## tetragonal B$_{2}$PAs (space group P-4m2)
LDA results
elastic constant C33: 306.5 GPa
elastic constant C44: 164.8 GPa
Poisson's ratio (Hill average): 0.145
Vickers hardness (empirical estimate): 21.68 GPa
longitudinal speed of sound in a polycrystal: 9.038 km/s
transverse speed of sound in a polycrystal: 5.825 km/s

## trigonal W$_{2}$SeTe$_{3}$ (space group P3m1)
PBE+D3(BJ) results
elastic constant C33: 71.03 GPa
elastic constant C44: 28.81 GPa
Poisson's ratio (Hill average): 0.172

## rhombohedral SiGe (space group R-3m)
PBE results
elastic constant C33: 162.9 GPa
elastic constant C44: 49.55 GPa

## Sr2ZrSnO6 (space group P4/mmm)
PBE results
elastic constant C33: 288.8 GPa
elastic constant C44: 76.82 GPa

## 2H-SnS$_{2}$ (space group P-3m1)
PBE+D3(BJ) results
elastic constant C33: 30.38 GPa
elastic constant C44: 11.23 GPa
Poisson's ratio (Hill average): 0.233
measured: C33 = 39 GPa (2H (also labelled 1T), trigonal berndtite, single crystal, 295 K, rho*v_L^2 from time-domain Brillouin scattering velocity)

## W2MoCrN4 (space group P-3m1)
LDA results
remark: doubtful
elastic constant C33: 859.5 GPa
elastic constant C44: 258.9 GPa
Poisson's ratio (Hill average): 0.244
longitudinal speed of sound in a polycrystal: 7.704 km/s
transverse speed of sound in a polycrystal: 4.485 km/s
elastic Debye temperature: 702.6 K

## wurtzite ZnTe (space group P6$_{3}$mc)
PBEsol results
elastic constant C33: 101.3 GPa
elastic constant C44: 19.68 GPa
Poisson's ratio (Hill average): 0.296
longitudinal speed of sound in a polycrystal: 3.786 km/s
transverse speed of sound in a polycrystal: 2.039 km/s
elastic Debye temperature: 223.7 K
measured: ZnTe (F-43m): Poisson's ratio = 0.31, longitudinal speed of sound = 3.8 km/s (298 K); ZnTe (zincblende, F-43m): Debye temperature = 223 K (from elastic constants, low-temperature limit)

## hexagonal CdNaP (space group P6$_{3}$mc)
PBE+D3(BJ) results
elastic constant C33: 36.51 GPa
elastic constant C44: 7.97 GPa
Poisson's ratio (Hill average): 0.275

## α-GeTe (space group R3m)
LDA results
elastic constant C33: 61.76 GPa
elastic constant C44: 44.81 GPa
Poisson's ratio (Hill average): 0.198
longitudinal speed of sound in a polycrystal: 3.822 km/s
transverse speed of sound in a polycrystal: 2.345 km/s
elastic Debye temperature: 261.7 K
measured: Poisson's ratio = 0.25 (rhombohedral, ceramic, 300 K, derived from ultrasonic sound velocities), longitudinal speed of sound = 3.3 km/s (polycrystal, resonant ultrasound spectroscopy), transverse speed of sound = 1.959 km/s (rhombohedral, ceramic, 300 K, ultrasonic flaw detector), Debye temperature = 205 K (trigonal, distorted NaCl, calorimetric, 3-D Debye fit to heat capacity, 50 K to room temperature)

## hexagonal AlTi$_{2}$N (space group P6$_{3}$/mmc)
PBEsol results
elastic constant C33: 304.9 GPa
elastic constant C44: 135.5 GPa

## tetragonal NbTaAl$_{2}$Sr$_{4}$O$_{12}$ (space group I4/mmm)
PBE results
elastic constant C33: 259.8 GPa
elastic constant C44: 107.4 GPa

## trigonal GeSi$_{2}$ (space group P-3m1)
PBE results
elastic constant C33: 170.4 GPa
elastic constant C44: 51.72 GPa